Calculations on monoclinic ordered Si1.5Ge0.5C [Cm] with GGA-PBEsol yield a volume of 13 Å³ per atom.
In experiments on Li (Fm-3m), the volume is 21.35 Å³/atom (diffraction). With LDA, we obtain for fcc Li a volume of 19 Å³ per atom.
Calculations on tetragonal ScSr2SbO6 [I4/m] with GGA-PBE yield a volume of 13 Å³ per atom.
Calculations on rhombohedral Zn5Hg2S6Te [R3m] (-2% biaxial strain in the (0001) plane) with GGA-PBEsol yield a volume of 21 Å³ per atom.
Calculations on orthorhombic ordered Ge0.5Si0.5O2 [Cmmm] (+2% biaxial strain in the (100) plane) with PET-MAD-S 1.6+D3(BJ) (machine-learned potential) yield a volume of 9 Å³ per atom.
With GGA-PBEsol, we obtain for rhombohedral ordered AlP0.5Sb0.5 [R-3m] a volume of 19 Å³ per atom.
As measured, NiSi (Pnma) at ambient pressure has a volume of 12.10 Å³/atom (diffraction). With PET-OMAD-S (machine-learned potential), we obtain for MnP-type NiSi [Pnma] (at 1.5 GPa) a volume of 12 Å³ per atom.
Calculations on Ta4VN5 [P-6m2] (+1.6% biaxial strain in the (0001) plane) with r²SCAN yield a volume of 11 Å³ per atom.
Calculations on trigonal MoNbN2 [P-3m1] (-1% uniaxial strain along [0001]) with LDA yield a volume of 10 Å³ per atom.
With GGA-PBE, we obtain for tetragonal HfAl2SnO6 [P4/mmm] (at 2 GPa) a volume of 10 Å³ per atom.
In experiments on Ta2Ca2O7 (Fd-3m), the volume is 12.67 Å³/atom (diffraction). Calculations on cubic Ta2Ca2O7 [Fd-3m] with MACE-MPA-0 (machine-learned potential) yield a volume of 13 Å³ per atom.
Calculations on cubic ordered Ba0.5Ca0.5TiO3 [Fm-3m] with LDA yield a volume of 12 Å³ per atom.
Calculations on cubic CdPdLi2 [Fm-3m] with PET-MAD-S 1.6 (machine-learned potential) yield a volume of 15 Å³ per atom.
With MACE-MPA-0+D3(BJ) (machine-learned potential), we obtain for rhombohedral ordered Mg0.5Zn0.5O [R3m] a volume of 12 Å³ per atom.
Calculations on LuAlO3 [R-3c] with PBE+D3(BJ) yield a volume of 10 Å³ per atom.
Calculations on trigonal Ga2InAs3 [P3m1] with GGA-PBEsol yield a volume of 25 Å³ per atom.